Mg2Zn3O5 (C2)
functional: r2SCAN meta-GGA
heat of formation: -2.11 eV/atom

BaSn5Te6 (C2/m)
functional: SevenNet-0 (machine-learned potential)
heat of formation: -0.56 eV/atom

MgAu8Ga2 (C2/m)
functional: optB88-vdW
remark: doubtful: it includes the strain energy of another functional's geometry
heat of formation: -0.18 eV/atom

BaZn2Si2 (I4/mmm)
functional: BEEF-vdW
heat of formation: -0.30 eV/atom

Rb2PdF3Br (Amm2)
functional: DFT (PBEsol)
heat of formation: -1.94 eV/atom

Hf2Ta2AlC3 (P6_3/mmc)
functional: DFT (PBEsol)
heat of formation: -0.80 eV/atom

Ag3Sn (P6_3/mmc)
functional: r2SCAN+rVV10
remark: doubtful: it includes the strain energy of another functional's geometry
heat of formation: 0.00 eV/atom
experiment: Ag3Sn (Pmmn): formation enthalpy -18.8 kJ/mol (extrapolated from measurements at 327 to 427 K, at 298 K, by electromotive force measurements)

Bi2Sb4SeTe8 (C2/m), ultrathin sheet, 1 layer
functional: SG4
remark: doubtful: it includes the strain energy of another functional's geometry
heat of formation: -0.14 eV/atom

SnGe (P21)
functional: PBEsol+D3(BJ)
remark: doubtful: it includes the strain energy of another functional's geometry
heat of formation: 0.06 eV/atom

Zr3Pt3ZnGa2 (Amm2)
functional: DFT (PBEsol)
heat of formation: -0.96 eV/atom

YRhBi2 (P4/nmm)
functional: r2SCAN+SOC
heat of formation: -0.58 eV/atom

ThNiPb (F-43m)
functional: r2SCAN+rVV10
heat of formation: -0.57 eV/atom